First-principles data

compound & space group & system & theory & result & experiment \\
\hline
Ca3LaSn2 & P-3m1 & - & PET-MAD-S 1.6 (machine-learned potential) & elastic-constant Debye temperature TD 253.6 K & - \\
rhombohedral CdHgPCl & R3m, No. 160 & freestanding sheet, number of layers: 3 & PBE+D3(BJ) & average nearest-neighbor distance ⟨dNN⟩ 2.549 angstrom; vertical distance between the top and bottom atoms 17.86 angstrom; average spacing between neighboring layers 7.047 angstrom & - \\
SnO2 & P3221 & (0001) surface, 10.4 Å film & LDA & γ_surf 0.9 J m⁻² & - \\
orthorhombic PbZrO3 & Amm2, No. 38 & - & LDA & volume per atom 14 A^3/atom & volume = 14.36 Å³/atom (diffraction) \\
trigonal La3YO6 & P3m1, No. 156 & - & HSE06@PBE & theoretical widest band gap in the vicinity of the Fermi level 5.712 eV; theoretical energy gap between occupied and unoccupied states 5.712 eV & - \\
monoclinic TeSeO6 & P21/c, No. 14 & - & MACE-MPA-0+D3(BJ) (machine-learned potential) & volume per atom 11 A^3/atom & - \\
Ag & - & slab model of the (111) surface, around 12 Å in thickness & revPBE & WF 4.3 eV & - \\
thortveitite-type In2Ge2O7 & - & neutral oxygen vacancy (V_O) (site 2 of 3), 33 atoms/cell & HSE06@PBE & theoretical widest band gap in the vicinity of the Fermi level 3.118 eV; theoretical energy gap between occupied and unoccupied states 3.118 eV & undoped In2Ge2O7 (C2/m): band gap = 4.43 eV \\
tetragonal Y2Pd2Pb & P4/mbm, No. 127 & - & r2SCAN & volume per atom 23 A^3/atom & volume = 21.95 Å³/atom (diffraction) \\
monoclinic AlBN2 & Cm, No. 8 & - & PBE & theoretical widest band gap in the vicinity of the Fermi level 2.982 eV; theoretical energy gap between occupied and unoccupied states 2.982 eV & - \\
wurtzite AlP (10-10) & - & 16.6 Å slab & PET-OMAD-S+D3(BJ) (machine-learned potential) & γ_surf 1.2 J m⁻² & - \\
rhombohedral Cd2Zn2Te3Se & R3m, No. 160 & - & PBEsol & effective mass of electrons 0.06 mₑ & - \\